Calculated properties

Crystal; Space group; Theory; Result; expt.
Zr8Fe2Rh; C2/m; r2SCAN; "plasma frequency 1.92 eV; root mean square (RMS) electron velocity on the Fermi surface 2.06 ×10⁵ m/s; electrical resistivity times electron MFP 30.5 ×10⁻¹⁶ Ω m²; smallest intraband plasma frequency 1.36 eV; max. plasma freq. 2.32 eV; product of resistivity and electron mean free path along the most favourable axis 23.8 ×10⁻¹⁶ Ω m²"; -
BaAuAlSn2; I4mm, No. 107; r2SCAN; bulk modulus K 59 GPa; -
Na3MoO4Cl; P4/nmm, No. 129; r2SCAN; "electron DOS mass mde 2.9 m_e; effective density of states at the conduction band edge at 300 K 1.2e+20 per cm³; energy separation to the next conduction band 0.08 eV; hole eff. mass 18 m_e; valence-band density-of-states effective mass 27 m_e; effective density of states for holes at T = 300 K 3.6e+21 per cm³"; -
ScVP; Pnma, No. 62; r2SCAN; "main component Vzz of the EFG tensor at Sc -0.95 ×10²¹ V/m²; Sc quadrupolar asymmetry parameter ηQ 0.95; Sc quadrupolar coupling magnitude 5.06 MHz; highest nuclear quadrupole resonance frequency of scandium 0.978 MHz; main component Vzz of the EFG tensor at V -2.43 ×10²¹ V/m²; V quadrupolar asymmetry parameter ηQ 0.49"; -
Fe2MnAl; F-43m, No. 216; r2SCAN; "magnetization 1.87 T; spin polarization at the Fermi level 21 %"; Fe2MnAl (Fm-3m): saturation moment per atom 0.295 μB (spontaneous magnetisation)
La2Pt8Si; Amm2; r2SCAN; "density of states at the Fermi energy including spin-orbit interaction 0.45 per eV per atom; SOC-corrected cohesive energy 5.86 eV per atom"; -
Na2Cu2(P2O7)F2; C2/c, No. 15; r2SCAN; effective mass of electrons 30.00 m_e; -
KCu3P3O8F6; C2/c, No. 15; r2SCAN; magnetization 0.13 T; -
Li2RhCl6; P21/c; HSE06; calculated minimum vertical gap between the valence and conduction bands 1.49 eV; -
GdCu3(OH)6Cl3; P-3m1, No. 164; r2SCAN+U; "main component Vzz of the EFG tensor at H 3.83 ×10²¹ V/m²; H quadrupolar asymmetry parameter ηQ 0.05; H quadrupolar coupling magnitude 0.265 MHz; highest nuclear quadrupole resonance frequency of hydrogen 0.202 MHz"; -
AlPS4; P21/c; r2SCAN+rVV10; "C44 14.4 GPa; C55 21.1 GPa; C66 17.6 GPa; C15 -4.7 GPa; C25 -5.2 GPa; C35 -9.1 GPa"; -
Hf2ZrC3; Pnma, No. 62; r2SCAN; "L* value 72; CIELAB a* 1; CIELAB b* 4; C* 4"; -
VCo2Cu; Fm-3m, No. 225; r2SCAN; "intensity reflection coefficient at 450 nm 71 %; intensity reflection coefficient at 550 nm 64 %; intensity reflection coefficient at 633 nm 59 %; intensity reflection coefficient at 650 nm 59 %"; -
Ni6AlAs; P4/mmm, No. 123; r2SCAN; "unscreened free-carrier plasma energy ħω_p 2.29 eV; minimum unscreened ħω_p over polarizations 2.22 eV; lowest plasmon energy ħω_pl 19.21 eV; plasmonic figure of merit −ε′/ε″ at 633 nm 0.43; solar absorptance αs (opaque) 35 %; T_lum (film thickness 10 nm) 19 %"; -
CsRbBe2Br6; C2/c, No. 15; r2SCAN+rVV10; splitting of the top two valence bands 0.01 eV; -
Li6Sr3Ta2O11; Pmma, No. 51; r2SCAN; "C11 195 GPa; C12 52.9 GPa; C13 58.9 GPa; C22 196 GPa; C23 61.3 GPa; C33 183 GPa"; -
MnIrGe; P-62m, No. 189; r2SCAN; "average Bader charge of Mn 0.95 e; average Bader charge of Ir -0.97 e; average Bader charge of Ge 0.02 e"; -
Ti5WRu6; Immm, No. 71; r2SCAN; "plasma frequency 3.67 eV; root mean square (RMS) electron velocity on the Fermi surface 4.27 ×10⁵ m/s; electrical resistivity times electron MFP 16.8 ×10⁻¹⁶ Ω m²; smallest intraband plasma frequency 3.43 eV; max. plasma freq. 3.97 eV; product of resistivity and electron mean free path along the most favourable axis 13.7 ×10⁻¹⁶ Ω m²"; -
Ta3RhIr2; P4/mmm; r2SCAN; volume per atom 15.8 Å³ per atom; -
MgCu9In2; R-3m, No. 166; r2SCAN; worst-axis resistivity scaling figure of merit ρ0 × λ 11.5 ×10⁻¹⁶ Ω m²; -
Ca2N2I; C2/c, No. 15; r2SCAN; "hull distance 23 meV per atom; E_coh 4.10 eV per atom; D_calc 3.87 g/cm3; formation energy per atom including spin-orbit coupling -1.094 eV per atom"; -
SrAg2Si2; P4/nmm, No. 129; r2SCAN; volume per atom 20.4 Å³ per atom; SrAg2Si2 (I4/mmm): volume 20.11 Å³/atom (diffraction)
Eu2Ge; Pnma, No. 62; r2SCAN; minimum Eu–Ge interatomic distance 3.06 angstrom; -
V2Mn3Si; Cmmm, No. 65; r2SCAN with spin–orbit coupling; "μ_orb of V (spins ∥ a) -0.020 μ_B; m_orb(V) for M ∥ b -0.020 μ_B"; -